Ta$_{5}$Cr (C2/m), +2% uniaxial strain along [001] by TM -> density of states within about 0.2 eV of the Fermi level 1.198 states/eV per atom
CaO$_{4}$ (P2/m) by DFT-LDA -> theoretical band gap 0.00 eV
ZnPbSn2P3Sb (P1) by PET-OMAD-S (machine-learned potential) -> formation energy 0.05 eV/atom
Sr$_{2}$Mn$_{4}$PbGe$_{3}$ (Amm2) by GGA-PBEsol -> volume 19.2 Å³/atom
Pb2CdSnSe4 (P2/m) by GGA-PBEsol -> bulk modulus 57 GPa
In$_{2}$O$_{3}$ (diindium trioxide) (C2/m), +3% uniaxial strain along [100] by r2SCAN+D4 -> volume 12.3 Å³/atom [measured: unstrained In2O3 (R-3c): volume 12.61 Å³/atom (diffraction)]
Sc$_{2}$Ru$_{3}$Pt (R$\bar{3}$m) by GGA-PBEsol -> lowest optical phonon at the zone centre (negative if imaginary) 74.37 cm⁻¹
AlB2-type hafnium diboride (P6/mmm), -1.5% uniaxial strain along [11-20] by r²SCAN -> volume 9.8 Å³/atom [measured: unstrained HfB2 (P6/mmm): volume 9.90 Å³/atom (diffraction)]
Al$_{2}$SeS (P3m1) by MACE-MPA-0+D3(BJ) (machine-learned potential) (remark: without LO-TO splitting) -> highest zone-center phonon 425 cm-1
NbMo$_{2}$ (Cmcm), at 4 GPa by GGA-PBEsol (remark: without LO-TO splitting) -> highest zone-center phonon 273 cm-1
TlPd$_{5}$As (P4/mmm) by HSEsol -> lowest optical phonon at the zone centre (negative if imaginary) 83.28 cm⁻¹
CaLaFe2C2 (Imma) by HSE -> formation energy 0.32 eV/atom
YRu$_{2}$In$_{2}$C (P4/mmm) by r²SCAN -> formation energy -0.19 eV/atom
Sc$_{3}$C$_{2}$ (R$\bar{3}$m) by r²SCAN -> formation energy -0.65 eV/atom
BaCd$_{2}$CuO$_{4}$ (Amm2) by LDA+U -> density of states within about 0.4 eV of the Fermi level 0.257 states/eV per atom
V$_{2}$B (I4/mcm) by rMS-RPBEl -> volume 10.5 Å³/atom
Cs$_{2}$NaLiTe$_{2}$ (P$\bar{4}$m2) by PET-OMat-S (machine-learned potential) -> formation energy -1.05 eV/atom
Sb$_{2}$AlAs$_{3}$ (P$\bar{3}$m1) by r²SCAN -> theoretical band gap 0.00 eV
Ti$_{3}$SnO$_{8}$ (P$\bar{4}$3m) by HSE -> volume 9.6 Å³/atom
ZrMoSe$_{3}$Te (P3m1) by vdW-DF-cx -> formation energy -0.78 eV/atom
LaTaO4 (P4/nbm) by HISS -> theoretical band gap 6.74 eV
WAu5 (Cmmm) by GGA-PBEsol -> lowest optical phonon at the zone centre (negative if imaginary) 59.79 cm⁻¹
LiLu$_{2}$TaO$_{6}$ (P2$_{1}$/c) by GGA-PBEsol -> bulk modulus 102 GPa
tetragonal barium dioxide (I4/mmm), +4.5% shear strain between [001] and [110] by r²SCAN -> theoretical smallest direct gap 2.740 eV
Zr2TaNbGe2 (Immm), -3% biaxial strain in the (001) plane by PET-OMat-S (machine-learned potential) -> volume 18.0 Å³/atom
Sr$_{2}$Se$_{3}$ (I4$_{1}$md) by HSE (remark: without LO-TO splitting) -> highest zone-center phonon 275 cm-1
TiNb$_{2}$Co (Imm2), on the lattice of TiMo2Co by r²SCAN (remark: doubtful: the cells may be in different spin or electronic states, so their differences needn't come from the stated change) -> density of states within about 0.2 eV of the Fermi level 1.065 states/eV per atom
NbTa2Mo3 (Amm2) by r²SCAN -> density 12.32 g/cm³, mean distance to the nearest neighbour 2.732 Å, lattice constant a 3.214 Å, lattice constant b 4.604 Å, lattice constant c 13.53 Å, mean distance from the Ta site to its first shell of neighbours 2.912 Å
L10 PtMn, +2.25% biaxial strain in the (110) plane, other dimensions held by optB88-vdW -> magnetic moment 0.00 μB/atom
CaO (P63/mmc) by PET-OMat-S+D3(BJ) (machine-learned potential) -> volume 13.7 Å³/atom [measured: CaO (Fm-3m): volume 13.94 Å³/atom (298 K, diffraction)]
AuPdSn (P4/nmm) by vdW-DF-C09 -> density of states within about 0.2 eV of the Fermi level 0.455 states/eV per atom
Zr5Hg (P4/mmm) by TPSS -> volume 22.3 Å³/atom